DFT results

formula; symmetry; system; theory; remark; result; lab value
ErTl; Pm-3m; -; DFT-PBEsol; -; volume per atom 26.6 Å³ per atom; volume 25.41 Å³/atom (diffraction)
BaH2O7Br2; C2/c; selenium at the oxygen position (site 4 of 4), on 1 of 14 sublattice sites; M08-HX; -; "calculated largest eigenvalue gap in the neighborhood of the Fermi level 6.371 eV; calculated gap between the highest occupied and lowest unoccupied levels 6.371 eV"; -
MoPtNi2; Pnma; neutral nickel vacancy (site 1 of 2), 32-atom supercell; DFT-PBEsol; -; electronic DOS in a window of about ±0.4 eV centered on the Fermi energy 0.814 states/eV per atom; -
Cd2HgZnS4; P-4m2; -; hybrid DFT (HSE06); -; "calculated largest eigenvalue gap in the neighborhood of the Fermi level 1.734 eV; calculated gap between the highest occupied and lowest unoccupied levels 1.734 eV"; -
ZrTaN3(100); Pnma; 5.7 Å slab; DFT (LDA); -; calculated electronic band gap 1.25 eV; -
Zr3PdZn2; P4/mmm; neutral palladium vacancy, 24-atom supercell; DFT (r2SCAN); -; "mean outward relaxation of the nearest neighbours around the defect -0.057 angstrom; maximum host-atom displacement 0.057 angstrom"; -
BaPt2Al2; P4/nmm; -; HSE03+SOC; -; electronic DOS in a window of about ±0.2 eV centered on the Fermi energy 0.509 states/eV per atom; -
PbSbO2I(100); Cmcm; 11.5 Å slab; revTPSS; -; ionization potential 6.09 eV; -
Sc2ZrPd; P4/mmm; neutral Sc-on-Zr antisite, 32-atom cell, from the pure elements; hybrid DFT (HSE06); doubtful: it includes the strain energy of another functional's geometry; formation energy E_f 0.06 eV; -
Cd2Nb2O7 (cadmium pyroniobate); C2/m; -; SOGGA11-X; -; calculated electronic band gap 6.79 eV; -
Cd2In2O5(11-20); R3m; 5.3 Å slab; DFT-PBEsol; -; γ_surf 0.93 J/m²; -
La2Ir4ZnGe3; P-4m2; neutral hydrogen at an interstitial site, 30-atom cell, chemical potentials of the pure elements; DFT (r2SCAN); -; formation energy E_f 0.11 eV; -
SrNi2P2(100); I4/mmm; 7.8 Å slab; hybrid DFT (HSE06); -; calculated electronic band gap 0.00 eV; bulk SrNi2P2 (phase not stated): band gap 0 eV (a metal, no gap)
HfS3 (hafnium trisulfide); P21/m; yttrium at the hafnium position, on 1 of 8 sublattice sites; rVV10; doubtful; "total magnetic moment per cell 0.233 Bohr magnetons; maximum site-projected spin moment 0.018 Bohr magnetons"; -
Ti2PtNiAl2; P-6m2; -; MACE-MPA-0 (machine-learned potential); -; volume per atom 14.7 Å³ per atom; -
Pd2Si (palladium silicide); P31m; lithium at the palladium position (4-fold site), on 1 of 18 sublattice sites; v2-sregTM; -; electronic DOS in a window of about ±0.4 eV centered on the Fermi energy 0.194 states/eV per atom; -
HfMoZr4N6; Pm; -; rMS-RPBEl; -; volume per atom 11.7 Å³ per atom; -
AgC2S2O6F6; P-1; -; r2SCAN+rVV10; -; E_form -1.40 eV/atom; -
Sr7Ag3; P63mc; lithium at the silver position, 16.7% Li-doped; hybrid DFT (HSE06); -; electronic DOS in a window of about ±0.4 eV centered on the Fermi energy 0.768 states/eV per atom; -
HfZrCSi; P4/mmm; -; SevenNet-0 (machine-learned potential); -; "second-order elastic constant C44 55.69 GPa; polycrystalline Poisson's ratio ν (Hill average) 0.279; longitudinal acoustic velocity (polycrystalline average) 5.916 km/s; aggregate shear-wave velocity VS 3.274 km/s; Debye temperature from elastic constants 425.2 K"; -
RbKZn2P2; P-3m1; -; MACE-MPA-0+D3(BJ) (machine-learned potential); -; volume per atom 25.1 Å³ per atom; -
HfTa5Mo6(001); Immm; 20.4 Å slab; DFT-PBEsol; -; electronic DOS in a window of about ±0.2 eV centered on the Fermi energy 0.853 states/eV per atom; -
CrSi2 (chromium disilicide); Fddd; neutral silicon-on-chromium antisite, 36-atom supercell; mBJ; -; calculated gap between the highest occupied and lowest unoccupied levels 0.017 eV; -
Mg6InGa5; C2/m; neutral gallium interstitial, 24-atom supercell; DFT (r2SCAN); -; electronic DOS in a window of about ±0.4 eV centered on the Fermi energy 0.334 states/eV per atom; -